Computed values

Dy3Mn2Co7 (01-12) in R-3m / DFT (r2SCAN) / surface energy 1.8 J/m2
Pt3Zr(SO4)4 in P1 / DFT (r2SCAN) / volume 13 Å³/atom
dolomite-type SrMg(CO3)2 / DFT (r2SCAN) / density 3.36 g/cm³ / energy above competing phases 10 meV/atom / cohesive energy 5.91 eV/atom
Gd2FeSbO7 in Imma / r²SCAN+U / theoretical band gap 2.4 eV; vs experiment: Gd2FeSbO7 (cubic pyrochlore, Fd-3m): band gap 2.15 eV (powder, UV-visible absorption)
Pd4Ag3 in Immm / DFT (r2SCAN) / formation energy -0.1 eV/atom
Zn4Se3S in I-42m / r²SCAN+rVV10 / formation energy -0.9 eV/atom
Fe3Co7 (010) in C2/m / DFT (r2SCAN) / adsorption energy of H by r2SCAN -0.62 eV / adsorption energy of S by r2SCAN -2.33 eV / adsorption energy of H less that of S by r2SCAN 1.71 eV
Ag16Mg7SbO32 in I-4 / DFT (r2SCAN) / formation energy -0.8 eV/atom